At the G0W0 and the Bethe-Salpeter equation, for the lowest exciton, which may be dark or indirect level, α-Li2O (r²SCAN-relaxed geometry) (remark: estimated for the indirect exciton, with the direct one at 7.71 eV) shows a calculated opt. band gap of 7.19 eV. When it is measured, the band gap is 8.0 eV.
According to G0W0 and the Bethe-Salpeter equation, for the lowest exciton, which may be dark or indirect, AgNbO3 in Pbcm (on the r2SCAN structure) (remark: estimated for the indirect exciton, with the direct one at 3.11 eV) has a calculated opt. band gap of 3.03 eV. As measured, it has a band gap of 2.8 eV (polycrystal, UV-vis absorption).
According to G0W0 and the Wannier-Mott model, for the lowest exciton, which may be dark or indirect, δ-Er2S3 in P21/m (on the r2SCAN structure) (remark: with the binding by the Wannier–Mott model; 4f levels left out) has a calculated opt. band gap of 2.79 eV. Experimentally, it has a band gap of 2.58 eV (monoclinic, single crystal).
According to r2SCAN+U with independent particles and HSE06's gap, where absorption reaches 1 per μm, manganese tantalum oxide (Mn3Ta2O8) in No. 88 (geometry: r2SCAN+U) has a calculated opt. band gap of 3.88 eV.
According to r2SCAN+rVV10 with independent particles and HSE06's gap, where absorption reaches 1 per μm, K2Au2SnS4 in P-1 (on the r2SCAN+rVV10 structure) (remark: by direct transitions alone, 0.47 eV above the indirect gap) has a calculated opt. band gap of 3.14 eV. Measurements on it find a band gap of 2.75 eV (triclinic).
At the r2SCAN with independent particles and HSE06's gap, where absorption reaches 1 per μm level, Dy2S3 in Pnma (on the r2SCAN structure) (remark: 4f levels left out) shows a calculated opt. band gap of 2.10 eV. As measured, Dy2S3 (Pnma) has a band gap of 1.77 eV (orthorhombic).
According to r2SCAN with independent particles and HSE06's gap, where absorption reaches 1 per μm, Na2ZnGe2S6 in No. 9 (r²SCAN-relaxed geometry) has a calculated opt. band gap of 3.63 eV. Experiment gives it a band gap of 3.25 eV.
According to G0W0 and the Bethe-Salpeter equation, for the lowest exciton, which may be dark or indirect, K3CdB5O10 in No. 14 (r²SCAN-relaxed geometry) has a calculated opt. band gap of 5.98 eV.
According to r2SCAN with independent particles and HSE06's gap, where absorption reaches 1 per μm, BaV2O5(SeO3) in No. 62 (r²SCAN-relaxed geometry) (remark: by direct transitions alone, 0.13 eV above the indirect gap) has a calculated opt. band gap of 3.38 eV. Measurements on it find a band gap of 2.13 eV (powder, UV-vis diffuse reflectance).
At the r2SCAN+U with independent particles and HSE06's gap, where absorption reaches 1 per μm level, iseite (Mn2Mo3O8) (geometry: r2SCAN+U) shows a calculated opt. band gap of 2.69 eV.
At the G0W0 and the Wannier-Mott model, for the lowest exciton, which may be dark or indirect level, magnesium silicide (Mg2Si) in No. 225 (r²SCAN-relaxed geometry) (remark: estimated for the indirect exciton, with the direct one at 2.67 eV, and with the binding by the Wannier–Mott model) shows a calculated opt. band gap of 0.76 eV. Measurements on it find a band gap of 0.77 eV (cubic).
At the G0W0 and the Bethe-Salpeter equation, for the lowest exciton, which may be dark or indirect level, Rb4Ge(P2Se6)2 in No. 29 (using the r2SCAN-rVV10 relaxed structure) shows a calculated opt. band gap of 2.31 eV. In experiments on Rb4Ge(P2Se6)2 (orthorhombic), the band gap is 2.0 eV.
At the r2SCAN with independent particles and HSE06's gap, where absorption reaches 1 per μm level, rock-salt LiCl (r²SCAN-relaxed geometry) shows a calculated opt. band gap of 7.79 eV. In the lab, LiCl (Fm-3m) shows a band gap of 9.5 eV (approximate, exciton absorption not clearly separated, optical absorption).
According to r2SCAN+U with independent particles and HSE06's gap, where absorption reaches 1 per μm, franklinite (ZnFe2O4) (geometry: r2SCAN+U) has a calculated opt. band gap of 3.08 eV. Measurements on it find a band gap of 1.88 eV.
According to r2SCAN+rVV10 with independent particles and HSE06's gap, where absorption reaches 1 per μm, NbS2Cl2 in No. 12 (using the r2SCAN-rVV10 relaxed structure) has a calculated opt. band gap of 2.88 eV. When NbS2Cl2 (C2/m) is measured, the band gap is 1.89 eV (single crystal, 298 K, indirect, optical absorption).
At the G0W0 and the Bethe-Salpeter equation, for the lowest exciton, which may be dark or indirect level, YAG (Y3Al5O12) in Ia-3d (on the r2SCAN structure) shows a calculated opt. band gap of 6.63 eV. As measured, Y3Al5O12 (Ia-3d) has an optical gap of 6.2 eV (garnet, approximate, ultraviolet absorption).
According to G0W0 and the Bethe-Salpeter equation, for the lowest exciton, which may be dark or indirect, corundum-type Mg4Ta2O9 in P-3c1 (on the r2SCAN structure) has a calculated opt. band gap of 5.83 eV.
At the G0W0 and the Bethe-Salpeter equation, for the lowest exciton, which may be dark or indirect level, ThO2 in Fm-3m (on the r2SCAN structure) (remark: estimated for the indirect exciton, with the direct one at 6.59 eV) shows a calculated opt. band gap of 6.30 eV. In the lab, it shows a band gap of 5.4 eV (fluorite (cubic), single crystal, spectroscopic ellipsometry).
At the r2SCAN with independent particles and G0W0's gap, where absorption reaches 1 per μm level, α-LiIO3 (r²SCAN-relaxed geometry) (remark: by direct transitions alone, 0.13 eV above the indirect gap) shows a calculated opt. band gap of 6.40 eV. In experiments on it, the band gap is 4.0 eV (298 K).
According to G0W0 and the Bethe-Salpeter equation, for the lowest exciton, which may be dark or indirect, Ba3InS4Cl in I4/mcm (on the r2SCAN+rVV10 structure) (remark: estimated for the indirect exciton, with the direct one at 4.35 eV) has a calculated opt. band gap of 4.21 eV.
According to r2SCAN with independent particles and r2SCAN's gap, where absorption reaches 1 per μm, B1 NaCl (r²SCAN-relaxed geometry) has a calculated opt. band gap of 5.98 eV. When it is measured, the band gap is 8.5 eV.
At the r2SCAN with independent particles and HSE06's gap, where absorption reaches 1 per μm level, rhombohedral AgTaO3 in No. 161 (r²SCAN-relaxed geometry) (remark: by direct transitions alone, 0.11 eV above the indirect gap) shows a calculated opt. band gap of 3.55 eV.
At the G0W0 and the Bethe-Salpeter equation, for the lowest exciton, which may be dark or indirect level, thallium vanadium sulfide (Tl3VS4) in No. 217 (using the r2SCAN-rVV10 relaxed structure) shows a calculated opt. band gap of 2.63 eV. When Tl3VS4 (I-43m) is measured, the band gap is 1.76 eV (cubic, photoconductivity).
At the G0W0 and the Wannier-Mott model, for the lowest exciton, which may be dark or indirect level, monoclinic TlGaSe2 (using the r2SCAN-rVV10 relaxed structure) (remark: estimated for the indirect exciton, with the direct one at 2.35 eV, and with the binding by the Wannier–Mott model) shows a calculated opt. band gap of 2.24 eV. When TlGaSe2 (C2/c) is measured, the band gap is 1.95 eV (monoclinic, indirect).